Se4Tl3V (No. 217) was studied in PET-OMat-S (machine-learned potential), where its volume equals 31.0 Å³/atom.

MgIn2SiO6 (I4/m) was studied in DFT (LDA), where its mean electron effective mass equals 0.24 m_e.

As2Ga3N (No. 156) was studied in DFT-PBE, where its volume equals 19.8 Å³/atom.

WReS4 (P-6m2) (at 6 GPa) was studied in DFT-PBE, where its net magnetic moment equals 0.00 μB/atom.

MnO6SnTi2 (No. 146) was studied in DFT (LDA), where its net magnetic moment equals 0.50 μB/atom.

2H-Ge was studied in GFN1-xTB (tight binding), where its bulk modulus equals 70 GPa. Measurements on Ge (Fd-3m) find a bulk modulus of 77.2 GPa (isothermal).

Within DFT (LDA), GeHfO4 (Cmmm) is found to have a hole mass (harmonic mean over directions) of 1.744 m_e.

CHfNTa (No. 160) was studied in PET-MAD-S 1.6 (machine-learned potential), where its formation energy equals -1.28 eV/atom.

CHfNTi (No. 123) was studied in DFT-PBE, where its resistivity times mean free path, ρλ (mean over directions) equals 10.26 10⁻¹⁶ Ω m², its resistivity times mean free path, ρλ (in the basal plane) equals 10.47 10⁻¹⁶ Ω m², its resistivity times mean free path, ρλ (along c) equals 9.855 10⁻¹⁶ Ω m², its Poisson's ratio (Hill average) equals 0.206, its longitudinal speed of sound in a polycrystal equals 7.336 km/s and its transverse speed of sound in a polycrystal equals 4.466 km/s. In the lab, CHfNTi (alloy, Fm-3m) shows a Poisson's ratio of 0.21 (sound velocity).

Within DFT-r2SCAN, NiAg (P4/mmm) (remark: doubtful) is found to have a density of states within about 0.2 eV of the Fermi level of 1.006 states/eV per atom and a spin polarisation near the Fermi level of -65.48 %.

Within DFT-PBE, a sheet of GeSb2STe3 (-3% uniaxial strain in its plane, at right angles to a shortest lattice vector) is found to have a mean electron effective mass of 0.27 m_e.

Within DFT-PBEsol, AuCd3 (No. 221) is found to have a density of states within about 0.2 eV of the Fermi level of 0.288 states/eV per atom, a mean Fermi velocity of 13.27 10⁵ m/s, a shear modulus (Hill average) of 12.93 GPa, a Young's modulus (Hill average) of 36.99 GPa, an elastic constant C11 of 111.3 GPa and an elastic constant C12 of 77.97 GPa.

Within HSE06@PBE, ordered Hf0.5Zr0.5SSe (No. 164) (uniaxial [1-100] strain of +1%) is found to have a theoretical band gap of 0.98 eV.

Hg3Sb2 (No. 224) was studied in r2SCAN+rVV10 (remark: doubtful), where its density of states within about 0.2 eV of the Fermi level equals 0.404 states/eV per atom.

Within DFT-r2SCAN, ordered YSc0.5In1.5N3 (No. 5) is found to have a volume of 13.2 Å³/atom.

ordered MgS0.2Te0.8 (No. 160) was studied in MACE-MPA-0 (machine-learned potential), where its volume equals 32.0 Å³/atom.